First-principles data

Within MACE-MPA-0 (machine-learned potential), Hf substituting for Nb in A15 Nb3Al in Pm-3n (1 in 24) is found to have a substitution energy of 0.03 eV.

Within PBE, the (001) facet of Ti₂HfN₃ in #71 (film thickness 9.3 Å) is found to have a mean nearest-neighbor separation of 2.109 angstrom, a geometric slab thickness excluding atomic radii of 7.696 angstrom and a shortest nearest-neighbor distance of 2.039 angstrom.

Within PBEsol+D3(BJ), the (112̄0) facet of HgBaO₂ in #166 (film thickness 8.4 Å) is found to have an electron affinity (EA) of 1.35 eV.

Sb_Ge (site 1 of 2) in Si₃CGe₂ in #156 (1/8 substitution) was studied in PBE, where its electronic density of states near the Fermi level (within about 0.4 eV) equals 0.173 states/eV per atom.

Within SevenNet-0 (machine-learned potential), aluminum nitride (AlN) is found to have a formation enthalpy of -1.45 eV atom⁻¹. Experiment gives it a formation enthalpy of -318 kJ/mol (298.15 K).

Within HSE06, Sb substituting for Se in MoSSe in P-6m2 (1 in 8) is found to have a computed maximum bandgap in the neighbourhood of the Fermi energy of 0.721 eV and a computed HOMO-LUMO gap of 0.000 eV. Experiment gives MoSSe (P3m1) an optical gap of 1.68 eV (film, 1 layer, photoluminescence).

Within PBE, HfZrNi2Sn2 in R3m is found to have a bulk modulus K of 124 GPa.

Within PBE, V_Al⁰ (5-fold site) in AlGaGeO₅ in #7 (periodic cell with 32 atoms) is found to have a mean radial shift ⟨Δr⟩ of the defect's first neighbours (negative if inward) of 0.148 angstrom and a displacement d_max of the most displaced host atom of 0.539 angstrom.

V_Si⁰ (next to 1 Ge, 1 Si and 2 Sn) in Sn₂GeSi₉ in #157 (36 atoms per supercell, pure elements as reference) was studied in r²SCAN+rVV10 (remark: doubtful), where its energy of formation equals 1.74 eV.

Within PBEsol, Cl_S in a sheet of tantalum(IV) sulfide (TaS₂) (1/24 substitution) is found to have a vacuum work function of 5.24 eV.

Within PBEsol, the (001) surface of rock-salt YAs in Fm-3m (17.5 Å film) is found to have a vacuum work function of 4.33 eV.

Within HSE03, Sn₂TiS₆ in #164 is found to have a computed maximum bandgap in the neighbourhood of the Fermi energy of 0.929 eV and a computed HOMO-LUMO gap of 0.929 eV.